| Formula | Symmetry | Case | experiment | Theory | Remark | Result |
|---|---|---|---|---|---|---|
| orthorhombic Mo4W3Ta | Pmmm, No. 47 | in the TaV3Mo4 lattice | - | r2SCAN | - | ρ(300 K) 3.8 uOhm cm |
| orthorhombic Al7Cu | Pmmm, No. 47 | in the AgAl7 lattice | - | PBEsol | - | ρ(300 K) 5.8 uOhm cm |
| tetragonal HfSc4Mg3 | P4/mmm, No. 123 | - | - | PBEsol | - | frequency of the lowest Γ-point optical mode (negative values denote imaginary frequencies) 62.90 cm^-1; phonon resistivity ρph perpendicular to c at T = 300 K 34.48 uOhm cm; phonon contribution to the c-axis resistivity at 300 K 116.3 uOhm cm; dimensionless electron–phonon coupling λel-ph 0.363; electronic MFP λe (T = 300 K) 4.589 nm |
| trigonal SnIn2STe2 | P3m1, No. 156 | - | - | r2SCAN | - | ΔHf -0.36 eV per atom |
| orthorhombic MgCdS2 | Pmn21, No. 31 | - | - | r2SCAN | - | maximum distance from S to its first-shell neighbors 2.548 Å |
| monoclinic Bi2In6SbTe2Se | Cm, No. 8 | - | - | LDA | - | N(E) within ~0.4 eV of EF 0.418 states/eV per atom |
| triclinic K6B2SbAsP2 | P1, No. 1 | - | - | PBEsol | - | ΔHf -0.30 eV per atom |
| orthorhombic GaAgSTe | I212121, No. 24 | - | - | r2SCAN | - | average volume per atom 25.7 Å^3/atom |
| BaCo2F6 | P-31m | +0.8% uniaxial strain along [11-20] | - | r2SCAN | - | frequency of the lowest Γ-point optical mode (negative values denote imaginary frequencies) 70.57 cm^-1 |
| monoclinic KAuO2 (potassium aurate) | C2/m, No. 12 | - | - | SevenNet-l3i5+D3(BJ) (machine-learned potential) | - | Hill-averaged shear modulus GH 14.32 GPa; E_Hill 39.19 GPa; Poisson's ratio from the Hill-averaged bulk and shear moduli 0.368; longitudinal sound speed in the polycrystalline material 3.227 km s⁻¹; polycrystalline shear wave velocity 1.474 km s⁻¹; ΘD (elastic) 192.8 K |
| rhombohedral Co3Y2Ge | R-3m, No. 166 | - | - | r2SCAN | - | average volume per atom 15.5 Å^3/atom |
| hexagonal SnAuSr | P63/mmc, No. 194 | - | - | WC | doubtful: it relaxed to a cell whose proportions differ from the given one's by over 8% | N(E) within ~0.2 eV of EF 0.648 states/eV per atom |
| rhombohedral InS (indium monosulfide) | R-3m, No. 166 | sheared by +1.5% between the [11-20] and [0001] axes | unstrained InS (orthorhombic, Pnnm): smallest direct gap 2.58 eV (single crystal, 10 K, optical absorption) | rVV10 | - | calculated lowest direct bandgap 0.326 eV |
| KRhO2 | P-3m1 | - | - | r2SCAN | - | ΔHf -1.21 eV per atom |
| InAl2GaBAs5 | Cm | - | - | HSE06 | - | minimum first-shell distance around Al 2.420 Å; maximum distance from Al to its first-shell neighbors 2.480 Å |
| tetragonal Al5Ni | I4/mcm, No. 140 | - | - | SevenNet-l3i5 (machine-learned potential) | - | ΔHf -0.28 eV per atom |
| monoclinic CoRhRu2 | P2/m, No. 10 | - | - | r2SCAN | - | ΔHf 0.22 eV per atom |
| cubic LiNaS | F-43m, No. 216 | - | - | PBEsol | doubtful | mh* (harmonic average over directions) 0.864 m0 |
| orthorhombic Ga2InNAs2 | Imm2, No. 44 | - | - | PBEsol | without LO-TO splitting | highest phonon wavenumber at q = 0 (without LO–TO splitting) 434 cm^-1 |
| Ag2CaSnSe4 | I-42m | - | - | PBEsol | - | frequency of the lowest Γ-point optical mode (negative values denote imaginary frequencies) 13.87 cm^-1 |
| orthorhombic AuCo2Fe2Ti | Imm2, No. 44 | - | - | CHGNet 0.3.0 (machine-learned potential) | - | frequency of the lowest Γ-point optical mode (negative values denote imaginary frequencies) -81.63 cm^-1 |
| tetragonal V2LuYO8 | I-4, No. 82 | - | - | HSE06 | - | average volume per atom 11.6 Å^3/atom |
| orthorhombic AlRuTa | Imma, No. 74 | - | - | r2SCAN | - | average volume per atom 15.2 Å^3/atom |
| tetragonal Co2CaSiSb | I4mm, No. 107 | +2.4% (001) biaxial strain | - | optB88-vdW | - | N(E) within ~0.2 eV of EF 0.787 states/eV per atom |